Simulation summary

We ran DFT-PBE on MnFe6Pt (space group P4/mmm) and found that its near-Fermi-level density of states (DOS, window half-width ≈ 0.2 eV) is 0.920 states/eV per atom, its spin polarization near EF is 18.59 % and its largest local spin magnetic moment μ_spin is 2.564 μ_B.

We ran RPBE on rock-salt SiC (space group Fm-3m, cubic) and found that its near-Fermi-level density of states (DOS, window half-width ≈ 0.2 eV) is 0.144 states/eV per atom.

When LaCrGe3 (space group P63/mmc, hexagonal) is calculated with WC, the near-Fermi-level density of states (DOS, window half-width ≈ 0.2 eV) is 0.348 states/eV per atom, the spin polarization near EF is -58.36 % and the largest local spin magnetic moment μ_spin is 1.342 μ_B. Measurements on LaCrGe3 (P63/mmc) find an ordered moment of 1.25 μB (hexagonal BaNiO3-type, for Cr).

We ran DFT-r2SCAN on L10 TiAl and found that its near-Fermi-level density of states (DOS, window half-width ≈ 0.2 eV) is 0.781 states/eV per atom, its mean Fermi velocity ⟨vF⟩ is 4.142 10⁵ m/s, its Drude plasma energy ħω_p averaged over directions is 5.002 eV, its unscreened plasma energy in the basal plane is 5.187 eV, its Drude plasma energy ħω_p along the c axis is 4.609 eV and its orientation-averaged ρλ product is 9.076 10⁻¹⁶ Ω m².

When CrVS4 (space group P-6m2) (-0.75% biaxial strain in the (0001) plane) is calculated with rev-vdW-DF2, the near-Fermi-level density of states (DOS, window half-width ≈ 0.2 eV) is 0.436 states/eV per atom, the spin polarization near EF is -12.56 % and the largest local spin magnetic moment μ_spin is 0.378 μ_B.

We ran DFT (LDA) on ordered Si0.5Ge0.5 (space group I-4m2, tetragonal) and found that its near-Fermi-level density of states (DOS, window half-width ≈ 0.2 eV) is 0.360 states/eV per atom.

When a 2D form of CoTe2 (in-plane εxx = εyy = +2%) is calculated with AM05, the near-Fermi-level density of states (DOS, window half-width ≈ 0.2 eV) is 0.853 states/eV per atom, the E_strain is 6.918 meV per atom and the mean in-plane stress (σxx + σyy)/2 (negative in compression) is 1.178 N/m.

We ran DFT (LDA) on Ba2BiNbO6 (space group P4/mmm, tetragonal) (P = 2 GPa) and found that its near-Fermi-level density of states (DOS, window half-width ≈ 0.2 eV) is 0.120 states/eV per atom.

We ran DFT-PBE on ordered Mo0.5W0.5O2 (space group Cmmm, orthorhombic) and found that its near-Fermi-level density of states (DOS, window half-width ≈ 0.2 eV) is 0.325 states/eV per atom.

We ran rSCAN on LiAg3 (space group I4/mmm) and found that its near-Fermi-level density of states (DOS, window half-width ≈ 0.2 eV) is 0.280 states/eV per atom and its mean Fermi velocity ⟨vF⟩ is 11.28 10⁵ m/s.

When Ag3Cu3Sn2 (space group Pm, monoclinic) (under biaxial strain of +1.6% in the (001) plane) is calculated with DFT (LDA), the near-Fermi-level density of states (DOS, window half-width ≈ 0.2 eV) is 0.248 states/eV per atom.

When Hf2W3N5 (space group P-6m2, hexagonal) is calculated with rSCAN, the near-Fermi-level density of states (DOS, window half-width ≈ 0.2 eV) is 0.402 states/eV per atom.

When CoAl (space group P213, cubic) is calculated with DFT-PBE, the near-Fermi-level density of states (DOS, window half-width ≈ 0.2 eV) is 0.753 states/eV per atom.

When TiRu2Al (space group Fm-3m) (on the lattice of TiNi2Al) is calculated with DFT (LDA), the near-Fermi-level density of states (DOS, window half-width ≈ 0.2 eV) is 0.792 states/eV per atom and the mean Fermi velocity ⟨vF⟩ is 3.737 10⁵ m/s.

When SnWS2Se2 (space group P2/m, monoclinic) is calculated with rev-vdW-DF2, the near-Fermi-level density of states (DOS, window half-width ≈ 0.2 eV) is 0.398 states/eV per atom.

When PbAl2SnO6 (space group R32) is calculated with DFT-PBE, the near-Fermi-level density of states (DOS, window half-width ≈ 0.2 eV) is 0.067 states/eV per atom.

We ran DFT-PBEsol on SmPd2Al2 (space group I4/mmm) and found that its near-Fermi-level density of states (DOS, window half-width ≈ 0.2 eV) is 2.414 states/eV per atom, its spin polarization near EF is 72.51 % and its largest local spin magnetic moment μ_spin is 5.599 μ_B.

We ran DFT-PBE on AuAgCu2In2 (space group P-6m2) and found that its near-Fermi-level density of states (DOS, window half-width ≈ 0.2 eV) is 0.234 states/eV per atom.

When PbSiCSn (space group R3m) is calculated with DFT-PBE, the near-Fermi-level density of states (DOS, window half-width ≈ 0.2 eV) is 0.278 states/eV per atom.

When AlMo (space group Cmmm) (on the lattice of WMo) is calculated with DFT-r2SCAN, the near-Fermi-level density of states (DOS, window half-width ≈ 0.2 eV) is 0.411 states/eV per atom.

We ran DFT-PBEsol on Ru2B3 (space group P63/mmc) (+0.5% biaxial strain in the (0001) plane) and found that its near-Fermi-level density of states (DOS, window half-width ≈ 0.2 eV) is 0.204 states/eV per atom, its E_strain is 0.942 meV per atom and its average in-plane stress (σxx + σyy)/2 (tensile > 0) is 3.101 GPa.

When ordered Hf0.5Ti0.5N (space group P4/mmm, tetragonal) ([100], [001] shear strain component = +2.4%) is calculated with DFT-PBEsol, the near-Fermi-level density of states (DOS, window half-width ≈ 0.2 eV) is 0.400 states/eV per atom and the mean Fermi velocity ⟨vF⟩ is 7.505 10⁵ m/s.

When Ti4VCN4 (space group R3m) (-0.5% uniaxial strain along [0001]) is calculated with DFT-r2SCAN, the near-Fermi-level density of states (DOS, window half-width ≈ 0.2 eV) is 0.451 states/eV per atom.

We ran r2SCAN+rVV10 on VOTe (space group Pmn21, orthorhombic) and found that its near-Fermi-level density of states (DOS, window half-width ≈ 0.2 eV) is 0.481 states/eV per atom, its spin polarization near EF is 52.51 % and its largest local spin magnetic moment μ_spin is 1.959 μ_B.

When TiNi2Au (space group Fm-3m, cubic) is calculated with DFT-r2SCAN, the near-Fermi-level density of states (DOS, window half-width ≈ 0.2 eV) is 0.938 states/eV per atom and the mean Fermi velocity ⟨vF⟩ is 3.433 10⁵ m/s.

When VWSe4 (space group P-6m2, hexagonal) is calculated with DFT (LDA), the near-Fermi-level density of states (DOS, window half-width ≈ 0.2 eV) is 0.469 states/eV per atom, the spin polarization near EF is -12.95 % and the largest local spin magnetic moment μ_spin is 0.452 μ_B.

When LaBi2TiO6 (space group P3m1, trigonal) is calculated with r2SCAN+rVV10, the near-Fermi-level density of states (DOS, window half-width ≈ 0.2 eV) is 0.298 states/eV per atom, the spin polarization near EF is 93.81 % and the largest local spin magnetic moment μ_spin is 0.888 μ_B.

We ran DFT-PBEsol on Pt3PdSi4 (space group Pm, monoclinic) and found that its near-Fermi-level density of states (DOS, window half-width ≈ 0.2 eV) is 0.232 states/eV per atom.

When Ge3C (space group P3m1, trigonal) (under biaxial strain of +0.8% in the (0001) plane) is calculated with DFT (LDA), the near-Fermi-level density of states (DOS, window half-width ≈ 0.2 eV) is 0.190 states/eV per atom.

When CuGaS2 (space group P3m1) (+2% biaxial strain in the (0001) plane) is calculated with DFT-PBE, the near-Fermi-level density of states (DOS, window half-width ≈ 0.2 eV) is 0.140 states/eV per atom.

We ran DFT-PBEsol on HfZrNbN3 (space group P3m1, trigonal) (uniaxial strain ∥ [0001]: +4.5%, transverse dimensions constant) and found that its near-Fermi-level density of states (DOS, window half-width ≈ 0.2 eV) is 0.353 states/eV per atom, its E_strain is 30.57 meV per atom and its uniaxial tensile stress (negative in compression) is 19.07 GPa.

When ordered Zr2In0.5Al0.5C (space group P-6m2, hexagonal) is calculated with DFT-PBE, the near-Fermi-level density of states (DOS, window half-width ≈ 0.2 eV) is 0.308 states/eV per atom.